Computed values

Task: estimate the HSE06 result for Hg₅MnSe₂Te₄ (No. 156) (remark: not the ground state).
Answer: magnetic moment per atom 0.4 μB per atom

Task: estimate the v2-sregTM result for CdScInO₄ (No. 74).
Answer: average electron effective mass 0.28 m0

Q: What does PBEsol give for MgZn6Se5Te2 (R3m) (remark: doubtful: the gap is so narrow that the bands may be inverted)?
A: The direction-averaged hole mass mh (harmonic mean) is 0.280 m0.

Task: estimate the PBEsol result for ordered MgSi₀.₇₅Ge₀.₂₅N₂ (No. 1).
Answer: average electronic part of the relative permittivity 4.567 and orientationally averaged refractive index in the long-wavelength limit 2.137

Q: What does r2SCAN give for Be3Zn2Se2Te3 (R3m)?
A: The direction-averaged hole mass mh (harmonic mean) is 0.352 m0.

Task: estimate the B3LYP result for SrB₂O₄ (strontium metaborate) (No. 66).
Answer: compression modulus 97 GPa

Task: estimate the r2SCAN result for HfTi2GeO8 (P2/m).
Answer: ΔHf -3.1 eV/atom

Q: What does PBEsol give for Mg₂Cd₅Te₇ (No. 160)?
A: The Debye temperature from elastic wave velocities is 164.6 K.

Q: What does PBEsol give for 4H-germanium?
A: The volume per atom is 23 Å^3/atom.
In the lab, Ge (Fd-3m) shows a volume of 22.64 Å³/atom (298 K, diffraction).

Q: What does GAM give for H₄SnNBr₃ (No. 146)?
A: The average electron effective mass is 0.83 m0.

Q: What does r2SCAN give for Mg₃Zr (No. 123)?
A: The Debye temperature from elastic wave velocities is 391.5 K.

Q: What does HSE06 give for ScInN2 (R-3m)?
A: The calculated min. direct gap is 3.640 eV.

Q: What does r2SCAN give for Cs₂P₂SO₅ (No. 44) ((001) plane strained biaxially by -1%)?
A: The elastic strain energy is 0.487 meV/atom and the half-trace of the in-plane stress tensor (compression negative) is -0.330 GPa.

Q: What does r2SCAN give for TiNbP2 (R3m)?
A: The ΔHf is -1.1 eV/atom.

Q: What does PBEsol on HSE06 bands + spin-orbit coupling give for Al₃NAs₂ (No. 119) (-0.75% uniaxial deformation along [110])?
A: The electron mobility averaged over all directions at 300 K is 1460 cm² V⁻¹ s⁻¹, the electron mobility parallel to the applied stress at 300 K is 1219 cm² V⁻¹ s⁻¹, the average electron mobility perpendicular to the stress at 300 K is 1581 cm² V⁻¹ s⁻¹, the μh (300 K, directional average) is 246.6 cm² V⁻¹ s⁻¹, the hole mobility along the stress direction at 300 K is 332.5 cm² V⁻¹ s⁻¹ and the mean hole mobility transverse to the applied stress at 300 K is 203.6 cm² V⁻¹ s⁻¹.

Q: What does HSE06 give for Cd₈Al (No. 139)?
A: The ΔHf is 0.0 eV/atom.